DFT results

We ran HSE06 on Bi3Al5O12 [Ia-3d] and found that its theoretical Eg^dir is 4.62 eV, its bandgap calculated with spin–orbit coupling (SOC) is 3.82 eV and its volumetric mass density is 6.89 g/cm^3.
When witherite (barium carbonate) [Pnma] is calculated with r2SCAN, the theoretical Eg^dir is 5.00 eV.
We ran HSE06 on NaSr2AlP3 [C2/m] and found that its theoretical Eg^dir is 0.97 eV and its bandgap calculated with spin–orbit coupling (SOC) is 0.97 eV.
We ran HSE06 on famatinite (Cu3SbS4) and found that its theoretical Eg^dir is 0.43 eV and its bandgap calculated with spin–orbit coupling (SOC) is 0.42 eV. Experimentally, Cu3SbS4 (I-42m) has a band gap of 0.74 eV (famatinite, 298 K).
When Ga2TeS2 [I4_1md] is calculated with HSE06, the theoretical Eg^dir is 3.16 eV.
When CaPtO3 [Cmcm] is calculated with HSE06, the theoretical Eg^dir is 3.22 eV.
When Ga3O3N [Ima2] is calculated with HSE06, the theoretical Eg^dir is 2.53 eV and the bandgap calculated with spin–orbit coupling (SOC) is 2.53 eV.
We ran HSE06 on CuTaO3 [C2/m] and found that its theoretical Eg^dir is 2.94 eV and its bandgap calculated with spin–orbit coupling (SOC) is 2.88 eV. In the lab, CuTaO3 (R-3c) shows a band gap of 2.23 eV (powder, diffuse reflectance).
We ran HSE06 on Ag3PSe4 [Pmn2_1] and found that its theoretical Eg^dir is 1.54 eV and its bandgap calculated with spin–orbit coupling (SOC) is 1.40 eV.
When InZn3AgS5 [P1] is calculated with HSE06, the theoretical Eg^dir is 2.44 eV and the bandgap calculated with spin–orbit coupling (SOC) is 2.44 eV.
We ran HSE06 on Bi2OF4 [C2/c] and found that its theoretical Eg^dir is 5.81 eV and its bandgap calculated with spin–orbit coupling (SOC) is 4.96 eV.
When CuNdSrS3 [Pnma] is calculated with HSE06 (remark: 4f levels left out), the theoretical Eg^dir is 2.07 eV and the bandgap calculated with spin–orbit coupling (SOC) is 2.06 eV. As measured, it has a band gap of 1.94 eV (powder, diffuse reflectance).
When W2CuYO8 [P2/c] is calculated with HSEsol, the theoretical Eg^dir is 2.51 eV, the bandgap calculated with spin–orbit coupling (SOC) is 2.28 eV, the volumetric mass density is 7.48 g/cm^3 and the signed distance to the hull of all other phases (positive above) is 17 meV per atom.
When MoCa2O4 [Pbca] is calculated with r2SCAN+U+rVV10, the theoretical Eg^dir is 1.58 eV.
When Magnéli phase V5O9 is calculated with HSE06, the theoretical Eg^dir is 1.58 eV, the volumetric mass density is 4.67 g/cm^3 and the signed distance to the hull of all other phases (positive above) is 12 meV per atom. As measured, it has a band gap of 0.2 eV.
We ran HSE06 on Hg2Mg3S5 [I-4m2] and found that its theoretical Eg^dir is 1.97 eV.
When Hf7Ca2O16 [R-3] is calculated with HSE06, the theoretical Eg^dir is 6.02 eV and the bandgap calculated with spin–orbit coupling (SOC) is 5.98 eV.
When VIn2O5 [Pnma] is calculated with HSE06, the theoretical Eg^dir is 2.52 eV, the volumetric mass density is 6.44 g/cm^3 and the signed distance to the hull of all other phases (positive above) is 8 meV per atom. In the lab, it shows a density of 6.52 g/cm³ (single crystal, measured density).
We ran HSE06 on HoBiTe3 [R3m] (remark: 4f levels left out) and found that its theoretical Eg^dir is 1.43 eV.
We ran HSE06 on Cu2MgSiS4 [Pmn21] and found that its theoretical Eg^dir is 3.13 eV. Measurements on it find an optical gap of 3.2 eV (at an unstated temperature, by diffuse reflectance).
When YAsO3 [Pnma] is calculated with HSE06, the theoretical Eg^dir is 4.24 eV, the bandgap calculated with spin–orbit coupling (SOC) is 3.75 eV, the volumetric mass density is 5.10 g/cm^3 and the signed distance to the hull of all other phases (positive above) is 85 meV per atom.
When ZrZnN2 [Pna2_1] is calculated with HSE06, the theoretical Eg^dir is 4.04 eV.
We ran HSE06 on copper zinc silicon sulfide [Pc] and found that its theoretical Eg^dir is 3.07 eV. Experiment gives Cu2ZnSiS4 (wurtz-stannite, Pmn21) a smallest direct gap of 3.32 eV (300 K).
When Ti3Sr2O8 [C2/m] is calculated with HSE06, the theoretical Eg^dir is 4.66 eV.
When Mg3Te2Se [Cc] is calculated with HSE06, the theoretical Eg^dir is 3.15 eV, the bandgap calculated with spin–orbit coupling (SOC) is 2.93 eV, the volumetric mass density is 3.62 g/cm^3 and the signed distance to the hull of all other phases (positive above) is 13 meV per atom.
When SnHgAg2Te2Se2 [C2] is calculated with HSE06, the theoretical Eg^dir is 0.52 eV and the bandgap calculated with spin–orbit coupling (SOC) is 0.34 eV.
When Ba2La2O5 [Pnma] is calculated with HSE06, the theoretical Eg^dir is 3.92 eV.
We ran r2SCAN on CuLuO3 [Pnma] and found that its theoretical Eg^dir is 0.52 eV.
We ran HSE06 on ZnAl2Se4 [I-4] and found that its theoretical Eg^dir is 3.27 eV and its volumetric mass density is 4.24 g/cm^3. In the lab, ZnAl2Se4 (I-4) shows a band gap of 3.52 eV (at 13 K, by optical spectroscopy, on a single crystal) and a density of 4.37 g/cm³ (direct experimental density, not x-ray).
We ran HSE06 on Ag2BaSiTe4 [I222] and found that its theoretical Eg^dir is 0.22 eV.
When RbKSrNb6Cl18 [R3] is calculated with HSE06, the theoretical Eg^dir is 1.65 eV, the bandgap calculated with spin–orbit coupling (SOC) is 1.63 eV, the volumetric mass density is 3.40 g/cm^3 and the signed distance to the hull of all other phases (positive above) is 0 meV per atom.
When Cd3K2Cs2O5 [P-1] is calculated with HSE06, the theoretical Eg^dir is 2.60 eV.